Simulation summary

brownmillerite Sr2In2O5 (space group Ima2) by r²SCAN -> bulk modulus 110 GPa
fluorite-type strontium fluoride by diffusion Monte Carlo on cohesion (with LDA's fixed nodes, against r²SCAN) -> correction by diffusion Monte Carlo to the cohesive energy -0.01 eV per atom
La3GdO (space group Pm-3m) by r²SCAN -> bulk modulus 48 GPa
Fe5SiO8 (space group P21/c) by r²SCAN+U -> gain of the lowest order found, collinear or not, over the try's own 1.1 meV per magnetic atom, gain of a non-collinear order with the crystal held 0.9 meV per magnetic atom, gain of a non-collinear order over the lowest collinear one 1.1 meV per magnetic atom, gain of a non-coplanar order over the lowest flat or collinear one 0.0 meV per magnetic atom, lead of the lowest order, collinear or not, over parallel spins 112 meV per magnetic atom
CsO₂Sb (space group C2/c, no. 15) by HSE -> computed band gap 3.4 eV
Cu₃Mo₂O₉ (space group P1̄, no. 2) by r²SCAN -> volume 13 Å³/atom; vs experiment: Cu3Mo2O9 (Pna21): volume = 13.74 Å³/atom (diffraction)
BiNaSe₂ (space group R3̄m, no. 166) by r²SCAN+rVV10 -> shear modulus 25 GPa, Young's modulus 63 GPa
Cu₆InO₈ (space group Fm3̄m, no. 225), transition: Curie by r²SCAN disordered spins -> mean-field Curie temperature from disordered spins 126 K
T2-phase B₂GeTa₅, (114) surface plane by r²SCAN -> surface energy 3.0 J/m2
Br₂CsS₃ (space group P1̄, no. 2) by diffusion Monte Carlo on cohesion (with LDA's fixed nodes, against r²SCAN+rVV10) -> correction by diffusion Monte Carlo to the cohesive energy -0.12 eV per atom
Li₄P₄Sr₃ (space group Immm, no. 71) by LAK -> formation energy -1.0 eV/atom
L12 TaRh3 (space group Pm-3m), (211) surface by r²SCAN -> work function 4.5 eV